Computed values

At the DFT-LDA level, NiAs-type BeSe (at a pressure of 4 GPa) shows a direction-averaged hole mass m$_{h}$ (harmonic mean) of 0.397 m_e.

At the TASK level, C$_{6}$H$_{8}$O$_{4}$ (#1) (at a pressure of 1 GPa) (remark: doubtful) shows a direction-averaged hole mass m$_{h}$ (harmonic mean) of 4.486 m_e.

According to GGA-PBEsol, V$_{2}$WO$_{8}$ (#35) (biaxially strained by +0.5% in the (001) plane) has a direction-averaged hole mass m$_{h}$ (harmonic mean) of 1.884 m_e, a strain energy E$_{s}$ of 0.696 meV/atom and an average in-plane normal stress (+ tensile, − compressive) of 2.020 GPa.

According to GGA-PBEsol, C24H56BiI9N4 (P-1) (-1.5% uniaxial strain along [010]) (remark: doubtful) has a direction-averaged hole mass m$_{h}$ (harmonic mean) of 3.301 m_e.

According to r²SCAN, Cs6RbKAg4P4 (Cm) has a direction-averaged hole mass m$_{h}$ (harmonic mean) of 1.433 m_e.

According to r²SCAN, Cs6RbKAu4P4 (Cm) has a direction-averaged hole mass m$_{h}$ (harmonic mean) of 1.151 m_e.

According to rev-vdW-DF2, orthorhombic GeS (+1.8% shear, axes [100] and [010]) has a direction-averaged hole mass m$_{h}$ (harmonic mean) of 0.446 m_e, a strain energy E$_{s}$ of 0.391 meV/atom and a stress in shear of 0.340 GPa. As measured, unstrained GeS (orthorhombic layered, Pnma) has a hole mass of 1.59 m_e (along b, 77 K, ARPES).

At the r²SCAN level, SnO$_{2}$ (#227) (+4.5% shear, axes [110] and [001]) (remark: doubtful) shows a direction-averaged hole mass m$_{h}$ (harmonic mean) of 3.247 m_e.

At the r2SCAN+D3(BJ)-ATM level, C$_{7}$H$_{3}$F$_{2}$N (#11) (at a pressure of 3 GPa) (remark: doubtful) shows a direction-averaged hole mass m$_{h}$ (harmonic mean) of 2.381 m_e.

At the WC level, RbZn$_{2}$Cl$_{5}$ (#5) (remark: doubtful) shows a direction-averaged hole mass m$_{h}$ (harmonic mean) of 2.977 m_e.

According to DFT-LDA, montroydite (HgO) (Pnma) (-1.6% biaxial strain in the (010) plane) (remark: doubtful: it relaxed to a cell whose proportions differ from the given one's by over 8%) has a direction-averaged hole mass m$_{h}$ (harmonic mean) of 0.712 m_e, a strain energy E$_{s}$ of 4.976 meV/atom and an average in-plane normal stress (+ tensile, − compressive) of -3.685 GPa.

According to r²SCAN, Na$_{2}$NiO$_{2}$ (#71) (biaxially strained by -1.5% in the (100) plane) (remark: doubtful) has a direction-averaged hole mass m$_{h}$ (harmonic mean) of 3.424 m_e and a strain energy E$_{s}$ of 3.326 meV/atom.

At the rVV10 level, CoC4N2H4Br2 (Cmmm) (remark: doubtful: the gap is so narrow that the bands may be inverted) shows a direction-averaged hole mass m$_{h}$ (harmonic mean) of 1.136 m_e.

According to BEEF-vdW, Rb$_{2}$SnSb$_{2}$ (#72) has a direction-averaged hole mass m$_{h}$ (harmonic mean) of 1.037 m_e.

At the r2SCAN+rVV10 level, Mn$_{2}$GeBr$_{6}$ (#12) shows a direction-averaged hole mass m$_{h}$ (harmonic mean) of 1.129 m_e and a largest atomic spin magnetic moment of 4.607 μB.

According to rVV10, C$_{10}$H$_{7}$F$_{2}$NO$_{3}$S (#2) (remark: doubtful) has a direction-averaged hole mass m$_{h}$ (harmonic mean) of 5.717 m_e.

According to r2SCAN+D3(BJ), P (#166) has a direction-averaged hole mass m$_{h}$ (harmonic mean) of 1.619 m_e. Experiment gives P (black, Cmce) a hole mass of 0.17 m_e (principal component 1).

According to r²SCAN, Te$_{2}$O$_{2}$SeS (#6) (biaxially strained by +2% in the (001) plane) has a direction-averaged hole mass m$_{h}$ (harmonic mean) of 0.820 m_e.

According to r²SCAN, ordered Mo$_{0.5}$W$_{0.5}$O$_{3}$ (#99) (remark: doubtful) has a direction-averaged hole mass m$_{h}$ (harmonic mean) of 1.599 m_e.

According to r²SCAN, pyrochlore In$_{2}$Ge$_{2}$O$_{7}$ (biaxially strained by +1.5% in the (111) plane) (remark: doubtful) has a direction-averaged hole mass m$_{h}$ (harmonic mean) of 1.908 m_e.

At the r²SCAN level, Rb$_{2}$CdSi (#63) shows a direction-averaged hole mass m$_{h}$ (harmonic mean) of 1.150 m_e.

At the GGA-PBEsol level, Nb$_{2}$GeO$_{6}$ (#15) (same cell size and shape as Nb$_{2}$SnO$_{6}$) shows a direction-averaged hole mass m$_{h}$ (harmonic mean) of 1.409 m_e.

At the r²SCAN level, ScGaWO$_{6}$ (#163) (remark: doubtful) shows a direction-averaged hole mass m$_{h}$ (harmonic mean) of 2.658 m_e.

At the LAK level, BiNbO$_{4}$ (#141) shows a direction-averaged hole mass m$_{h}$ (harmonic mean) of 0.705 m_e.